Simulation summary

Crystal, Space group, Case, Method, Remark, Result, expt.
monoclinic Bi2C4O6, C2/m, -, "the RPA on parting layers (on PBEsol's orbitals, with r²SCAN+rVV10's spacing and relaxation)", -, RPA interlayer binding energy 28.0 meV Å⁻², -
orthorhombic B2Hf2O7, Pnma, -, HSE06 hybrid DFT, without LO-TO splitting, highest phonon wavenumber at q = 0 (without LO–TO splitting) 1145 cm⁻¹, -
orthorhombic S8Ti7, Amm2, -, GGA-PBEsol, -, calculated density 4.43 g cm⁻³; energy above the lowest-energy combination of other phases 84 meV per atom; density of states at the Fermi energy 0.27 per eV per atom, -
cubic Ac3Au3Sb4, I-43d, -, r2SCAN meta-GGA, -, calculated density 10.23 g cm⁻³; energy above the lowest-energy combination of other phases -90 meV per atom; energy of cohesion 4.18 eV atom⁻¹, -
hexagonal InNNa, P63/mmc, -, r2SCAN meta-GGA, -, magnetic moment 0.00 μB/atom, -
hexagonal Bi3PtSr5, P63/mcm, -, r²SCAN+rVV10, -, calculated E_g 0.00 eV, -
GaTeCl, Pnnm, Zn on Ga's site, "the study of a defect (r²SCAN+rVV10, along one configuration coordinate)", -, defect electron-phonon coupling strength (Huang-Rhys S) 53.0, -
Ti7MoN8, Fm-3m, (100) surface, r2SCAN meta-GGA, "on the Ti3MoN4 side of (100), with the saddle 0.36 eV below the gas", "E_a(H2O(g) dissociative adsorption, r2SCAN) 0.00 eV", -
cubic CoMg3O4, Pm-3m, start: r²SCAN, spin-polarised G0W0 from r²SCAN (with r²SCAN+U's spin-orbit coupling added), -, fundamental gap from one-shot GW on top of r2SCAN with SOC included 3.52 eV; conduction band edge spin splitting (r2SCAN+G0W0 with SOC) 0.00 eV; r2SCAN+G0W0+SOC separation between the conduction band edge and the lowest unoccupied d state 0.00 eV, -
β1-NiZn, P4/mmm, -, r2SCAN meta-GGA, -, shear modulus 70.4 GPa; Young modulus 186 GPa, -
tetragonal CdMoO6Te, P-421m, -, r2SCAN meta-GGA, -, V/N 14.2 Å^3/atom, "volume 14.07 Å³/atom (293 K, diffraction)"
orthorhombic AlB6Mg, Cmce, -, HSE06 hybrid DFT, -, calculated minimum direct band gap 1.20 eV, -